Calculated properties

According to r2SCAN+rVV10, a neutral Nb self-interstitial in stibiocolumbite (SbNbO4) (48-atom supercell, referenced to the pure elements) (remark: doubtful: it includes the strain energy of another functional's geometry) has a formation energy of 1.1 eV.
At the RPBE level, NbMoIr2Si2 [Pmc2_1, #26] shows a net magnetic moment of 0.1 μB per atom.
At the PBE level, LaTiO3 [I4/mcm, #140] shows a lattice constant a of 5.546 Å, a lattice constant c of 8.023 Å, a density of 6.319 g/cm³, a mean distance to the nearest neighbour of 2.110 Å and a mean distance from Ti to its 6 nearest neighbours of 2.003 Å.
According to r2SCAN, the MgYTl (10-10) surface [P-62m, #189] (13.1 Å thick film) (remark: doubtful: it includes the strain energy of another functional's geometry) has a surface energy of 1.3 J/m².
At the LAK level, Sn4Si4C5Ge3 [Pm, #6] (remark: doubtful: it includes the strain energy of another functional's geometry) shows a formation energy of 0.5 eV per atom.
According to r2SCAN+D4, a sheet of Bi3Se4 [R-3m] (2 layers) has a work function of 4.6 eV.
According to r2SCAN+rVV10, Sn6C5Ge [P3m1, #156] has a density of states within about 0.4 eV of the Fermi level of 0.116 states/eV per atom.
According to PBE, the (010) surface of TiIrSi2 [Pmc21] (14.0 Å film) has a surface energy of 1.5 J/m².
According to SevenNet-l3i5 (machine-learned potential), the hexagonal close-packed Lu (11-20) surface (8.8 Å thick film) has a surface energy of 0.8 J/m².
According to r2SCAN, the (100) surface of In3Ga2AlP6 [C2] (18.0 Å film) has a surface energy of 0.8 J/m².
According to PBE, the (110) surface of CoAgAl2 [P4/mmm] (6.1 Å film) has a work function of 4.7 eV.
According to PET-MAD-S 1.6+D3(BJ) (machine-learned potential), a neutral Ga-on-In antisite defect in InGaS2 [R3m, #160] (28-atom supercell, referenced to the pure elements) has a formation energy of -0.3 eV.
At the r2SCAN level, a Zr substitutional on Th in ThBiSe [P4/nmm, #129] (substitution level 1/8) (remark: doubtful: the result may have an error that comes from the set-up or the analysis) shows a mean distance from the doped site to its 9 nearest neighbours of 3.278 Å.
At the MACE-MPA-0+D3(BJ) (machine-learned potential) level, BaPbHfZrO6 [Pmmm, #47] shows a formation energy of -3.1 eV per atom.
At the SevenNet-l3i5 (machine-learned potential) level, a neutral Fe vacancy in α′-CoFe (32-atom simulation cell, Fe-rich chemical potentials) shows a formation energy of 1.5 eV.
When WMoS2Se2 (alloy, P63/mmc) is measured, the optical gap is 1.74 eV (nanostructure, UV-Vis absorbance). At the r2SCAN+D3(BJ) level, WMoS2Se2 [Pm, #6] shows a theoretical widest gap near the Fermi level of 0.894 eV and a theoretical gap between filled and empty levels of 0.894 eV.
At the PBE level, the Al2PSb (11-20) surface [R3m, #160] (16.6 Å thick film) shows a surface energy of 0.5 J/m².
According to PBEsol, HfZrSe4 [R-3m] has a lattice constant a of 4.947 Å, a lattice constant c of 17.88 Å, a density of 7.696 g/cm³, a mean distance to the nearest neighbour of 2.661 Å and a shortest distance between two atoms of 2.638 Å.
At the PBEsol level, Fe2Ni2Tl2Te3S [C2, #5] (remark: not the ground state) shows a density of 8.194 g/cm³, a mean distance to the nearest neighbour of 2.512 Å, a lattice constant a of 5.326 Å, a lattice constant b of 15.03 Å, a lattice constant c of 5.329 Å and a β of the conventional cell of 90.08 °.
At the RPBE level, a neutral Bi-on-Co antisite defect in half-Heusler ZrCoBi (24-atom supercell, referenced to the pure elements) (remark: doubtful: it includes the strain energy of another functional's geometry) shows a formation energy of 7.7 eV.
According to r2SCAN, a nanosheet of Al8Te4Se3S has a mean distance to the nearest neighbour of 2.519 Å, a height between the outermost atoms of 5.008 Å, a lattice constant a of 7.811 Å, a mean distance from Se to its 3 nearest neighbours of 2.506 Å and a mean distance from S to its 3 nearest neighbours of 2.387 Å.
At the rev-vdW-DF2 level, CrNbSe4 [Pmn2_1, #31] shows a formation energy of -0.6 eV per atom.
At the PBEsol+D3 level, the Ca3NAs (001) surface [Pnma, #62] (6.6 Å thick film) shows a theoretical band gap of 1.0 eV.
At the RPBE level, the (010) surface of CuIn2 [C2/m] (8.6 Å film) shows a work function of 3.8 eV.